First-principles data

rhombohedral Zn2SSe in R3m, aluminum incorporated on the zinc sublattice (Al(Zn)) (next to 3 S and 1 Se), 1/14 substitution
functional: r²SCAN
lattice constant a: 3.943 Å
lattice constant c: 19.17 Å
mean distance from the doped site to its 4 nearest neighbours: 2.346 Å
change in volume per atom: 1.873 %

tetragonal iridium(IV) oxide in P4_2/mnm, neutral oxygen vacancy (V(O)), O-rich environment, 24 atoms per supercell
functional: GGA-PBEsol
formation energy: 3.6 eV

W2Mo2Te5Se3, nanosheet
functional: HSE06@PBE
remark: doubtful
ionization energy: 5.0 eV

triclinic HfTiZr2O8 in P-1
functional: GGA-PBEsol
formation energy: -3.4 eV/atom

hexagonal InAu2Bi (11-20) in P-6m2, thickness t = 6.6 Å
functional: r²SCAN
work function: 4.4 eV

stage-2 LiC12, nanosheet, 1L nanosheet
functional: LDA
density of states at the Fermi level: 0.190 states/eV per atom

cubic FeIrAl2 (110) in Fm-3m, thickness t = 8.3 Å
functional: vdW-DF-cx
density of states within about 0.2 eV of the Fermi level: 0.900 states/eV per atom
spin polarisation near the Fermi level: -44.46 %
largest spin moment on one atom: 2.143 μB

scandium trichloride, nanosheet
functional: HSE03
ionization energy: 9.0 eV

CdZn2Te3 in P63mc, In substituting for Zn (site 1 of 2), 1 in 12
functional: SevenNet-l3i5 (machine-learned potential)
substitution energy: 0.3 eV

Zr2SiGe in Pmn21, (100) surface, 5.7 Å film
functional: PET-MAD-S 1.6 (machine-learned potential)
surface energy: 1.8 J/m2

cubic ZrCo2 in Fd-3m
functional: r²SCAN
density of states within about 0.4 eV of the Fermi level: 1.159 states/eV per atom

aluminium diboride, (10-11)-oriented film, thickness ≈ 12 Å, Zr substituted for the outermost Al
functional: GGA-PBEsol
mean distance to the nearest neighbour: 1.909 Å
height between the outermost atoms: 10.58 Å
distance from a replaced site to the nearest atom of the rest of the film: 2.313 Å

tetragonal TiVO4 in P-42_1m
functional: GGA-PBEsol
density of states within about 0.4 eV of the Fermi level: 0.393 states/eV per atom
spin polarisation near the Fermi level: 80.89 %
shear modulus (Hill average): 102.9 GPa
Young's modulus (Hill average): 269.4 GPa
elastic constant C11: 296.7 GPa
elastic constant C12: 213.0 GPa

monoclinic GeSiO4 in C2
functional: GGA-PBEsol
volume: 16 Å³/atom

rocksalt zinc monosulfide in Fm-3m
functional: GGA-PBEsol
volume: 16 Å³/atom
measured: ZnS (16-layer polytype, P63mc): volume 19.78 Å³/atom (diffraction)

trigonal In2Ga2Se3Te in P3m1, iodine incorporated on the selenium sublattice (I(Se)) (site 3 of 3), 1/12 substitution
functional: PBE+D3(BJ)
calculated gap between filled and empty levels: 0.000 eV